Calculated properties

Task: estimate the PBEsol result for BaSrZr₂O₆ [P4/mmm, no. 123].
Answer: electron effective mass 0.49 m_e

Task: estimate the r2SCAN+D3(BJ) result for LaAgO₂ [R3̄m, no. 166].
Answer: volume 19 Å³/atom

Task: estimate the PBE result for GaVGe₂ [P3m1, no. 156].
Answer: density of states within about 0.4 eV of the Fermi level 0.726 states/eV per atom and spin polarisation near the Fermi level 5.67 %

Q: What does PBEsol give for BaSnTi₂O₆ [P4/mmm, no. 123] (remark: doubtful)?
A: The electron effective mass is 0.61 m_e.

As measured, SnSe (orthorhombic distorted rocksalt) has a band gap of 0.9 eV.
Q: What does revPBE give for tin selenide (SnSe) [P6₃/mmc, no. 194]?
A: The calculated band gap is 0.0 eV.

Q: What does PBE give for W₂MoSi₆ [C222, no. 21] (+1.6% biaxial strain parallel to (100))?
A: The longest distance from Mo to its first shell of neighbours is 2.743 Å and the strain normal to the (100) plane is -0.772 %.

Task: estimate the PBE+U result for YTlNi₂F₈ [I422, no. 97].
Answer: volume 15 Å³/atom

Q: What does AM05 give for WPb₂ [P6₂22, no. 180] (remark: doubtful)?
A: The density of states at the Fermi level is 0.633 states/eV per atom.

Task: estimate the PBEsol result for LiMg [P4/mmm] (on the lattice of LiBi).
Answer: density of states within about 0.2 eV of the Fermi level 0.432 states/eV per atom, mean Fermi velocity 9.361 10⁵ m/s, elastic constant C11 33.55 GPa, elastic constant C12 1.18 GPa, elastic constant C13 13.51 GPa and elastic constant C33 10.36 GPa

Q: What does PBEsol+SOC give for rock-salt lanthanum arsenide (remark: doubtful)?
A: The density of states within about 0.2 eV of the Fermi level is 0.116 states/eV per atom.

Q: What does HSE06@PBE give for Pb₂AlTaO₆ [P4/mmm, no. 123] (+0.5% biaxial strain parallel to (001))?
A: The calculated band gap is 3.0 eV.

Experiment gives NaGaSi2O6 (clinopyroxene (beta, low-density form), C2/c) a = 9.553, b = 8.698, c = 5.268 Å (single crystal, 295 K, single-crystal XRD, on the paper's own axes).
Task: estimate the PBE result for NaGaSi2O6 [C2/c] (+0.75% uniaxial strain along [100]).
Answer: lattice constant a 9.800 Å, lattice constant b 8.815 Å, lattice constant c 5.349 Å, density 3.707 g/cm³, mean distance to the nearest neighbour 1.742 Å and shortest distance from Na to its first shell of neighbours 2.408 Å